SrScS2Cl in C2/m by r2SCAN meta-GGA -> computed smallest direct gap 2.689 eV
VSi2 in Fddd, on the lattice of TiSi2 by GGA-PBEsol -> lowest zone-centre optic mode frequency (negative when imaginary) 160.8 cm⁻¹
NbVN2 (niobium vanadium nitride) in Imm2, +2.4% uniaxial strain along [001], other dimensions held by WC -> DOS within ~0.2 eV of EF 0.166 states/eV per atom, average electron speed at the Fermi level 2.615 10⁵ m/s
Ta4Pd5Au in Cmmm by MS0 -> volume 16 Å3/atom
ordered AgInTe0.5Se1.5 in C2 by r2SCAN meta-GGA -> CBM effective mass 0.06 mₑ
SnSi2Ge2O9 in C2 by HISS -> shear sound speed (polycrystalline) 3.379 km s⁻¹, θD from the mean sound velocity 492.4 K
orthorhombic cadmium diphosphide, -1.5% uniaxial strain along [010], other dimensions held by PBEsol+D3(BJ) -> computed Eg 1.3 eV [expt.: unstrained CdP2 (P43212): band gap = 2.02 eV (single crystal, 293 K)]
Mg2ZnP2 (magnesium zinc phosphide) in P3m1 by r2SCAN meta-GGA (remark: without LO-TO splitting) -> highest phonon wavenumber at q = 0 (without LO–TO splitting) 363 cm⁻¹
Fr2Ga2P2O in C2/m by r2SCAN meta-GGA -> volume 26 Å3/atom
Sc2AsS in R-3m by GGA-PBEsol (remark: without LO-TO splitting) -> highest phonon wavenumber at q = 0 (without LO–TO splitting) 308 cm⁻¹
ordered Mg0.5Hg0.5S0.25Se0.75 in P3m1 by HSE06 hybrid DFT -> lowest zone-centre optic mode frequency (negative when imaginary) 22.47 cm⁻¹
1T-hafnium diselenide, +0.5% uniaxial strain along [0001] by r2SCAN+D3(BJ) -> avg. transverse strain εT -0.026 %